| formula | space group | case | theory | remark | result | experiment |
|---|---|---|---|---|---|---|
| double perovskite barium neodymium niobate | - | - | GGA-PBE | - | total magnetic moment per atom 0.30 μB per atom | - |
| vanadium dioxide(B) | C2/m | sheared by +1.8% between the [010] and [001] axes | GGA-PBE | - | calculated energy band gap 0.00 eV | VO2 (C2/m): band gap = 0.6 eV (give or take 0.1, in a phase that strain holds, at an unstated temperature, by infrared spectroscopy and ellipsometry, on a twinned crystal) |
| Ge₂O₈PbSi | P2 | cell parameters taken from SnGe₂SiO₈ | HSE06@PBE | - | calculated energy band gap 2.91 eV | - |
| ZrSiC2 | P63mc | - | r2SCAN+D3(BJ) | - | me* 0.50 m0 | - |
| Al₆As₅P | Cm | - | GFN1-xTB (tight binding) | - | average volume per atom 21.6 Å3/atom | - |
| AgBiNb₂O₆ | Pmm2 | - | GGA-PBEsol | - | calculated density 7.983 g/cc; mean nearest-neighbour (NN) spacing 2.038 angstrom; lattice parameter a 3.708 angstrom; b 7.759 angstrom; unit cell dimension c 4.328 angstrom; average nearest-neighbor distance at the 16-coordinate Ag site 2.940 angstrom | - |
| CeDyFe₂Si₂ | P4mm | -1% isotropic strain within the (001) plane | GGA-PBEsol | - | ε⊥ (normal to the (001) plane) 0.769 % | - |
| ceria (CeO2) | Fm-3m | - | PBE0 | - | calculated energy band gap 4.20 eV | band gap = 3.2 eV (approximate value) |
| Mo₂S₂SeTe | P3m1 | ε_biax = +3% in the (0001) plane, all other strains zero | PBE+D3(BJ) | without LO-TO splitting | ω_max(Γ) 413 1/cm | - |
| FeMnO₆Sr₂ | P4/mmm | - | GGA-PBEsol | - | density of states within about 0.2 eV of the Fermi energy 0.301 states/eV per atom; spin polarisation in the vicinity of the Fermi level 29.98 %; highest spin moment of any atom 2.822 μB | - |
| CdPbTe2 | P3m1 | - | revPBE | - | direction-averaged hole mass mh (harmonic mean) 0.560 m0 | - |
| NbRu₂Ta | P4/mmm | -3.6% isotropic strain within the (001) plane | AM05 | - | average volume per atom 15.0 Å3/atom | - |